With DFT-r2SCAN, we obtain for B1 potassium fluoride a sound velocity, longitudinal of 4.82 km/s, a transverse sound velocity of 2.66 km/s and a Θ_D of 325 K. Experiment gives KF (Fm-3m) a longitudinal speed of sound of 4.63 km/s (rock salt, polycrystal), a transverse speed of sound of 2.59 km/s (at 298 K) and a Debye temperature of 336 K (cubic).